Calculated properties

At the GFN1-xTB (tight binding) level, WTiS₂Se₂ (space group #187) (remark: doubtful: it relaxed to a cell whose proportions differ from the given one's by over 8%) shows a cell volume per atom of 17.7 Å^3/atom.

At the r²SCAN level, brannerite-type ZnV₂O₆ (space group #12) (-1% [001] uniaxial strain) shows a cell volume per atom of 10.9 Å^3/atom. Experiment gives unstrained ZnV2O6 (C2) a volume of 11.07 Å³/atom (diffraction).

According to MACE-MPA-0+D3(BJ) (machine-learned potential), La₃AsS₃ (space group #11) (-0.8% [001] uniaxial strain) has a cell volume per atom of 27.9 Å^3/atom.

At the PET-OMAD-S (machine-learned potential) level, ordered Sn₀.₆Si₀.₄ (space group #160) (+0.8% [112̄0] uniaxial strain) shows a cell volume per atom of 28.4 Å^3/atom.

At the PBEsol level, Co₅Ag₃ (space group #25) shows a cell volume per atom of 12.9 Å^3/atom.

According to SevenNet-l3i5 (machine-learned potential), Ga₅N₃O₃ (space group #25) has a cell volume per atom of 12.9 Å^3/atom.

According to MACE-MPA-0 (machine-learned potential), Sc₆RuTe₂ (space group #189) has a cell volume per atom of 22.4 Å^3/atom.

According to rVV10, C₁₁H₁₇NO₃ (space group #1) has a cell volume per atom of 8.3 Å^3/atom. Experimentally, it has a volume of 8.79 Å³/atom (150 K, diffraction).

At the MACE-MPA-0 (machine-learned potential) level, CoSi₂ (space group #58) shows a cell volume per atom of 13.1 Å^3/atom. In experiments on CoSi2 (Fm-3m), the volume is 12.87 Å³/atom (diffraction).

According to PBEsol, CoCu₆Al₇ (space group #10) (-0.75% (001) biaxial strain) has a cell volume per atom of 12.5 Å^3/atom.

At the PET-OMat-S (machine-learned potential) level, La₃Ni₂S₆ (space group #139) shows a cell volume per atom of 21.8 Å^3/atom.

At the PET-OMat-S (machine-learned potential) level, PdAu₅Ga₂Bi₂ (space group #156) (remark: doubtful: it relaxed to a cell whose proportions differ from the given one's by over 8%) shows a cell volume per atom of 22.7 Å^3/atom.

According to PET-OMat-S (machine-learned potential), Al3NbMo4 (space group P4/mmm) (-0.5% biaxial strain in the (100) plane) has a cell volume per atom of 15.8 Å^3/atom.

At the r2SCAN+rVV10 level, GeSb2S4 (space group R-3m) shows a cell volume per atom of 22.5 Å^3/atom.

According to TPSS, CaIr₂In₂ (space group #139) (+3% [001] uniaxial strain) has a cell volume per atom of 21.8 Å^3/atom.

According to r²SCAN, GeSnC (space group #109) has a cell volume per atom of 18.5 Å^3/atom.

At the rVV10 level, Ag8CuSn3 (space group P3m1) (at 2 GPa) shows a cell volume per atom of 19.8 Å^3/atom.

At the PBEsol level, Cs4In4Po3Te (space group Cm) shows a cell volume per atom of 43.0 Å^3/atom.

At the MACE-MPA-0 (machine-learned potential) level, NpRh2Ge2 (space group I4/mmm) (+3% uniaxial strain along [001]) shows a cell volume per atom of 18.1 Å^3/atom.

At the PBEsol level, Ba₂LaRuO₆ (space group #148) (+0.8% [11̄00] uniaxial strain) shows a cell volume per atom of 15.4 Å^3/atom. Experiment gives unstrained Ba2LaRuO6 (P-1) a volume of 15.59 Å³/atom (diffraction).

At the HISS level, Ba₆Bi₃N₂ (space group #139) (-1% [110] uniaxial strain) (remark: doubtful: it relaxed to a cell whose proportions differ from the given one's by over 8%) shows a cell volume per atom of 37.2 Å^3/atom.

According to PET-MAD-S 1.6 (machine-learned potential), Ta₂Si (space group #140) (-1.6% [100] uniaxial strain) has a cell volume per atom of 15.8 Å^3/atom.

According to r2SCAN+rVV10, TiNiSi3 (space group Cmmm) has a cell volume per atom of 14.1 Å^3/atom.

According to SevenNet-l3i5 (machine-learned potential), Nb2FeCo2 (space group Immm) has a cell volume per atom of 13.9 Å^3/atom.